B2 NiMn (space group Pm-3m), +0.8% uniaxial strain along [110]; r2SCAN-L; mean atomic volume 12.4 A^3/atom; vs experiment: unstrained NiMn (Pm-3m): volume = 13.23 Å³/atom (diffraction)